At the PBE0 level, InScAl$_{2}$O$_{6}$ (space group P2$_{1}$/c) shows a calculated minimum direct band gap of 4.202 eV.
Experimentally, bulk CdTe (F-43m) has a band gap of 1.45 eV (298 K). According to PBE0@PBE, the (110) surface plane of zinc-blende cadmium telluride (space group F$\bar{4}$3m) (20.6 Å slab) has a calculated minimum direct band gap of 2.460 eV.
At the HSE06@PBE level, the (11$\bar{2}$0) surface plane of CaBe$_{2}$As$_{2}$ (space group P$\bar{3}$m1) (5.8 Å slab) shows a calculated minimum direct band gap of 1.827 eV.
Experiment gives SnO2 (rutile, P42/mnm) a band gap of 3.5 eV. According to HSE06@PBE, SnO$_{2}$ (tin dioxide) (space group I4/m) has a calculated minimum direct band gap of 3.392 eV.
According to HSE06@PBE, a sheet of Ga2SeS (space group P3m1) (3 layers) has a calculated minimum direct band gap of 2.321 eV.
At the PBEsol level, the (110) surface plane of ordered Mg$_{0.8}$Zn$_{0.2}$O (space group I4/m) (4.7 Å slab) shows a calculated minimum direct band gap of 2.183 eV.
In the lab, GaSe (P63/mmc) shows a smallest direct gap of 1.97 eV (powder, diffuse reflectance). At the HSE06 level, β-gallium selenide (space group P6$_{3}$/mmc) shows a calculated minimum direct band gap of 1.711 eV.
According to HSE06, the (110) surface of KAlTi2O6 (space group Amm2) (6.4 Å film) has a calculated minimum direct band gap of 1.533 eV.
According to PBEsol, the (11-20) surface of Sn2GeSeTe2 (space group P3m1) (4.3 Å film) has a calculated minimum direct band gap of 1.069 eV.
At the HSEsol level, the (11$\bar{2}$0) surface plane of BiSb (bismuth antimonide) (space group R3m) (6.7 Å slab) (remark: doubtful: the step to a band edge, which was taken from another method's bands, may not hold here) shows a calculated minimum direct band gap of 0.577 eV.
According to HSE06@PBE, GeZrO$_{4}$ (space group Cmmm) has a calculated minimum direct band gap of 3.105 eV.
According to HSE06@PBE, a sheet of hexagonal H$_{2}$CdO$_{2}$ (number of layers: 4) has a calculated minimum direct band gap of 3.511 eV.
In experiments on AlAs (F-43m), the smallest direct gap is 3.13 eV. According to LDA, zinc-blende aluminum arsenide has a calculated minimum direct band gap of 1.973 eV.
According to HSE06@PBE, ZnSiN$_{2}$ (zinc silicon nitride) (space group R3m) has a calculated minimum direct band gap of 2.053 eV.
Experiment gives bulk SiO2 (P42/mnm) an optical gap of 8.75 eV (single crystal, 290 K, optical absorption threshold). According to HSE06@PBE, the (001) surface plane of alpha-cristobalite silica (space group P4$_{1}$2$_{1}$2) (8.6 Å slab) has a calculated minimum direct band gap of 5.696 eV.
Experimentally, NbNO (P21/c) has a band gap of 2.1 eV (film). According to PBE, the (001) surface of baddeleyite-type NbNO (space group P21/c) (7.7 Å film) has a calculated minimum direct band gap of 1.852 eV.